Calculated properties

* monoclinic UCu₂P₂O₁₀ (space group C2/m), (010) plane strained biaxially by +3%: GGA-PBEsol lattice constant a 14.55 Å, lattice constant b 5.645 Å, lattice constant c 5.191 Å, density 4.792 g/cm³, mean distance to the nearest neighbour 1.656 Å, shortest distance from O to its first shell of neighbours 1.522 Å; vs experiment: UCu2P2O10 (C2/m): a = 14.04, b = 5.76, c = 5.028 Å (on the paper's own axes)
* hexagonal titanium (Ti) (space group P6/mmm): DFT-LDA bulk modulus 127 GPa; vs experiment: bulk modulus 111 GPa (polycrystal, resonant ultrasound)
* tetragonal MoMnAs (molybdenum manganese arsenide) (space group P4/nmm), uniaxial [100] strain of -3%: GGA-PBEsol magnetic moment 0.00 μB per atom
* SnF3Br (space group Pmmn): PET-MAD-S 1.6+D3(BJ) (machine-learned potential) formation energy -2.13 eV per atom
* tetragonal intermetallic Au₄Cu₃ (space group I4/mmm): EAM (force field) (remark: doubtful: it relaxed to a cell whose proportions differ from the given one's by over 8%) bulk modulus 145 GPa
* Mg3SSe2 (space group P3m1): PET-OMAD-S+D3(BJ) (machine-learned potential) elastic constant C44 9.76 GPa, Poisson's ratio (Hill average) 0.390, longitudinal speed of sound in a polycrystal 4.756 km/s, transverse speed of sound in a polycrystal 2.020 km/s, elastic Debye temperature 235.3 K
* monoclinic MnBGe (space group P2₁/m), lattice parameters set to MnBSi values: GGA-PBEsol density of states within about 0.2 eV of the Fermi level 0.182 states/eV per atom
* hexagonal intermetallic Co₄AgNi (space group P-6m2): HSE density of states within about 0.2 eV of the Fermi level 0.249 states/eV per atom, spin polarisation near the Fermi level -14.40 %, largest spin moment on one atom 2.276 μB